When InAlPAs (Pmm2) is calculated with r2SCAN meta-GGA (remark: without LO-TO splitting), the highest zone-center phonon frequency is 400 cm⁻¹.
We ran PET-MAD-S 1.6 (machine-learned potential) on VNbSiGe (Pmm2) and found that its bulk modulus is 149 GPa.
We ran DFT (PBEsol) on BaEu4Ca (P4/mmm) and found that its formation energy is 0.02 eV per atom.
We ran HSE06 hybrid DFT on Ba₂ZnO₃ (Pnma) and found that its computed smallest direct gap is 4.152 eV.
When MgCdAl₄O₈ (F4̄3m) is calculated with r2SCAN meta-GGA, the mean electron effective mass is 0.37 electron masses.
When Lu₃H₃I₂ClBr₃ (Cm) is calculated with HSE06+D3(BJ), the computed band gap is 4.29 eV.
We ran SevenNet-0 (machine-learned potential) on Sr₂NiP (Amm2) and found that its formation energy is -0.61 eV per atom.
When Rb₃TaO₈ (I4̄2m) is calculated with WC, the volume is 16.3 Å³ per atom. Experimentally, Rb3TaO8 (I-42m) has a volume of 16.76 Å³/atom (diffraction).
We ran DFT (PBEsol) on KCaBiI₆ (P312) (-0.8% (0001) biaxial strain) and found that its lowest optical phonon at the zone centre (negative if imaginary) is 13.30 cm⁻¹, its mean electronic relative permittivity is 4.249, its long-wavelength refractive index (mean over directions) is 2.061 and its birefringence (extraordinary less ordinary index) is -0.138.
When SrMgZn2Ge2 (P-3m1) (-2.4% biaxial strain in the (0001) plane) is calculated with HSE06 hybrid DFT, the lowest optical phonon at the zone centre (negative if imaginary) is 57.84 cm⁻¹.
When Mn₃HgS₂Se₂ (R3m) is calculated with HSE06 hybrid DFT (remark: not the ground state), the net magnetic moment is 1.88 μB per atom.
We ran r2SCAN+D3(BJ) on Li₂B (R3̄m) and found that its resistivity times mean free path, ρλ (along c) is 29.45 10⁻¹⁶ Ω m².
We ran r2SCAN meta-GGA on Nb3CoAl3Ga2 (P-62m) (on the lattice of Nb3CoAl3Si2) and found that its net magnetic moment is 0.20 μB per atom.
We ran HSE06 hybrid DFT on HfV2SiC4 (P3m1) and found that its lowest optical phonon at the zone centre (negative if imaginary) is 73.57 cm⁻¹.
When VMoSi₃Ge (Cm) (+4.5% (100) biaxial strain) is calculated with HSE06 hybrid DFT (remark: without LO-TO splitting), the highest zone-center phonon frequency is 412 cm⁻¹.
When BaSrCaFeO5 (Imm2) is calculated with DFT (PBEsol) (remark: doubtful), the shear modulus (Hill average) is 62.38 GPa, the Young's modulus (Hill average) is 159.3 GPa, the highest zone-centre vibration of the computed cell is 574.8 cm⁻¹, the energy of mixing from BaSr2FeO5 and BaCa2FeO5 in the Immm structure is 8.722 meV/atom, the Poisson's ratio (Hill average) is 0.277 and the longitudinal speed of sound in a polycrystal is 6.077 km/s.
We ran r2SCAN meta-GGA on Sc5Al2N7 (R-3m) (+1.5% biaxial strain in the (0001) plane, other dimensions held) and found that its computed band gap is 0.68 eV.
We ran HSE06 hybrid DFT on Cs₂TlInCl₄ (P2/m) and found that its computed band gap is 3.80 eV.
We ran r2SCAN meta-GGA on Ba2OsBiO6 (R-3) (remark: not the ground state) and found that its lowest optical phonon at the zone centre (negative if imaginary) is 38.07 cm⁻¹.
When Ag₂Pb₂BrCl₅ (Cm) is calculated with HSE06 hybrid DFT, the mean electron effective mass is 0.70 electron masses.
When Pb₂Zn₂Se₃Te (Pm) is calculated with DFT-LDA, the mean electron effective mass is 0.21 electron masses.
We ran r2SCAN meta-GGA on NbCoNiAl (F-43m) (+2% uniaxial strain along [111]) and found that its net magnetic moment is 0.41 μB per atom.
When LiYS2 (I41/amd) is calculated with WC (remark: doubtful: it includes the strain energy of another functional's geometry), the formation energy is -1.93 eV per atom.
When Cs₂Bi₂O₅ (P1) (-2.25% uniaxial strain parallel to [100]) is calculated with r2SCAN meta-GGA (remark: doubtful: this method may have relaxed the cell to another structure than the given one), the static dielectric constant is 10.0.